First-principles data

crystal & space group & case & theory & remark & result & measured \\
\hline
ZnGaPS & R3m & - & DFT-r2SCAN & - & density 4.12 g/cm³; energy above competing phases 25 meV/atom; cohesive energy 3.39 eV/atom & - \\
smirnite (Bi2O2(TeO3)) & - & - & DFT-r2SCAN & - & shear modulus 28 GPa; Young's modulus 70 GPa & - \\
Ca3GeO & Pnma, #62 & - & DFT-HSE06 & - & calculated least direct gap 0.68 eV & Ca3GeO (Imma): optical gap 0.8 eV (from a Tauc plot for a direct gap, at room temperature, by diffuse reflectance, on a pressed powder) \\
Tl3NbS4 & I-43m, #217 & - & HSE06+D3 & - & energy of formation -0.67 eV/atom & - \\
GdCo3Si2 & Imma, #74 & - & DFT-r2SCAN & - & lowest plasma frequency of any direction 1.81 eV; highest plasma frequency of any direction 3.43 eV; plasma frequency along a 3.43 eV; plasma frequency along b 1.81 eV; plasma frequency along c 1.86 eV; root-mean-square Fermi velocity 3.64 10⁵ m/s & - \\
beta-MoGe2 & I4/mmm & - & DFT-r2SCAN & - & density 8.87 g/cm³; energy above competing phases 47 meV/atom; cohesive energy 4.55 eV/atom; states at Fermi level 0.12 per eV per atom & density 8.91 g/cm³ (β, MoSi2 type, calculated from X-ray cell) \\
CaRhAs2(201) surface & Pnma, #62 & - & r²SCAN+rVV10 & - & surface energy 1.05 J/m2 & - \\
β-Ga2Se3 & Cc & - & an optimally tuned hybrid (PBE-based) & - & tuned share of exact exchange at short range 32.7 %; spread of the Wannier function that it's tuned on 2.47 Å² & - \\
Fe7Ge3(100) surface & C2/m, #12 & - & DFT-r2SCAN & - & work function 4.38 eV & - \\
In2TiO5 & Pnma, #62 & - & DFT-HSE06 & - & calculated least direct gap 3.71 eV & - \\
Sr2PtGa(0001) surface & R3m, #160 & - & r²SCAN+rVV10 & - & surface energy 0.32 J/m2 & - \\
Sr2GeS4 & P21, #4 & temperature: 300 & Boltzmann equation in PET-MAD, on a structure that the potential relaxed and DFT didn't & - & mean lattice thermal conductivity at 300 K by the Boltzmann equation in a learned potential 0.94 W/(m K); lattice thermal conductivity in its best direction at 300 K by the Boltzmann equation in a learned potential 1.11 W/(m K); lattice thermal conductivity in its worst direction at 300 K by the Boltzmann equation in a learned potential 0.79 W/(m K); ratio of the best direction's lattice thermal conductivity to the worst's at 300 K by the Boltzmann equation in a learned potential 1.41; mean lattice thermal conductivity with one isotope of each element at 300 K by the Boltzmann equation in a learned potential 0.95 W/(m K); mean width of the phonons, as a share of their frequency, at 300 K by the Boltzmann equation in a learned potential 4.57 % & - \\
ZnAl2Te4 & I-4 & temperature: 300, grain: 20 & Boltzmann equation in PET-MAD, on a structure that the potential relaxed and DFT didn't & - & mean lattice thermal conductivity at 300 K by the Boltzmann equation in a learned potential 6.69 W/(m K); lattice thermal conductivity in its best direction at 300 K by the Boltzmann equation in a learned potential 7.12 W/(m K); lattice thermal conductivity in its worst direction at 300 K by the Boltzmann equation in a learned potential 6.47 W/(m K); ratio of the best direction's lattice thermal conductivity to the worst's at 300 K by the Boltzmann equation in a learned potential 1.10; mean lattice thermal conductivity with one isotope of each element at 300 K by the Boltzmann equation in a learned potential 6.93 W/(m K); mean width of the phonons, as a share of their frequency, at 300 K by the Boltzmann equation in a learned potential 0.70 % & - \\
SrGa2Se4 & Cccm & - & r²SCAN+rVV10 & - & bulk modulus 36 GPa & - \\
AcSb & Fm-3m, #225 & - & r²SCAN+rVV10 & - & volume 38.8 Å³/atom & - \\
MgZn2S3 & Cmc21, #36 & - & r²SCAN's harmonic phonons, and in part a learned potential's expansion of a structure that it relaxed and DFT didn't & - & zero-point shift of the gap, with r2SCAN's phonons -171 meV; shift of the gap at 300 K from the static crystal's, with r2SCAN's phonons -298 meV; change of the gap with temperature near 300 K, with r2SCAN's phonons -0.661 meV/K & - \\
A15 Nb3Ir & - & - & r²SCAN, from the Fermi surface & - & mean plasma frequency 4.15 eV & - \\
K2CoO2 & P21/c, #14 & - & r²SCAN+U & - & largest atomic moment 2.29 μB; magnetisation 0.00 T; lead of parallel spins over the best other order -53 meV per magnetic atom & - \\
zinc-blende ZnO & - & - & r²SCAN+rVV10 & - & energy of formation -1.66 eV/atom & ZnO (P63mc): formation enthalpy -350.46 kJ/mol (single crystal, 298.15 K, calorimetry) \\
Ba2NiUO6 & Fm-3m, #225 & - & Meep, on r²SCAN+U with the gap of HSE06 & - & wire grid's extinction ratio at 193 nm 21.2 dB; wire grid's transmittance at 193 nm 36 % & - \\
Li2SrSiSe4 & I-42m, #121 & - & G0W0 with the Wannier-Mott model (from r²SCAN) & with the binding by the Wannier-Mott model & calculated optical gap by G0W0 and the Bethe-Salpeter equation 3.60 eV; energy of the lowest direct exciton by G0W0 and the Bethe-Salpeter equation 3.60 eV & - \\
Ba4Ir2O9 & P-3m1, #164 & - & DFT-r2SCAN & the magnetic order is undecided & net moment 0.27 μB/atom & - \\
A15 Mo3Al & Pm-3n, #223 & - & DFT-r2SCAN & - & resistivity at 300 K of a square wire 8 nm wide in r2SCAN, with any correction for spin-orbit coupling 44.9 μΩ cm; Drude lifetime of the electrons at 300 K in r2SCAN, with any correction for spin-orbit coupling 13.0 fs; phonon-limited resistivity at 77 K by Ziman's formula in r2SCAN, with any correction for spin-orbit coupling 2.16 μΩ cm; plasma energy in r2SCAN, with any correction for spin-orbit coupling 4.20 eV; rise of the phonon-limited resistivity with temperature at 300 K in r2SCAN, with any correction for spin-orbit coupling 0.387 % per K; ratio of the highest to the lowest resistivity by direction in r2SCAN, with any correction for spin-orbit coupling 1.00 & - \\
Mg3WO6 & R-3, #148 & temperature: 300 & Boltzmann equation in r²SCAN+U & - & mean lattice thermal conductivity at 300 K by the Boltzmann equation in r2SCAN+U 3.65 W/(m K); lattice thermal conductivity in its worst direction at 300 K by the Boltzmann equation in r2SCAN+U 3.39 W/(m K); ratio of the best direction's lattice thermal conductivity to the worst's at 300 K by the Boltzmann equation in r2SCAN+U 1.12; mean width of the phonons, as a share of their frequency, in r2SCAN+U at 300 K 3.7 %; share of the lattice thermal conductivity that is tunnelling between modes in r2SCAN+U at 300 K 21.71 % & - \\
LiCuV2O6 & R3, #146 & - & r²SCAN+U & - & density 4.53 g/cm³; energy above competing phases 24 meV/atom & - \\
K3In4Bi4 & C2/m, #12 & - & DFT-r2SCAN & - & resistivity at 300 K of a square wire 8 nm wide in r2SCAN 175.8 μΩ cm & - \\
HoRh3Ge7 & R-3c, #167 & - & r²SCAN, from the optical spectrum & - & plasma energy of the free electrons 2.28 eV & - \\
Ag2CdSiTe3S & Cm, #8 & - & r²SCAN with independent particles and HSE06's gap, where absorption reaches 1 per μm & by direct transitions alone, 0.29 eV above the indirect gap & photon energy at which absorption reaches 1 per μm 1.59 eV & - \\
ordered Cd0.8Zn0.2S & Cmc21, #36 & - & DFT-r2SCAN & - & density 4.66 g/cm³; energy above competing phases 5 meV/atom; cohesive energy 2.89 eV/atom & - \\
TbFe2B2 & I4/mmm & - & DFT-r2SCAN & - & bulk modulus 137 GPa & - \\
Sr3Si4 & C2/c, #15 & start: r²SCAN & G0W0 from r²SCAN & - & lifetime of electrons at 2 eV by G0W0 4.0 fs; inelastic mean free path of electrons at 2 eV by G0W0 1.7 nm; lifetime of holes at 2 eV by G0W0 5.5 fs; inelastic mean free path of holes at 2 eV by G0W0 1.3 nm; inelastic mean free path of electrons at 5 eV by G0W0 0.6 nm & - \\
Sn2O3 & P21/c & - & GLLB-SC & - & calculated excess of the least direct gap over the band gap in GLLB-SC 0.02 eV & - \\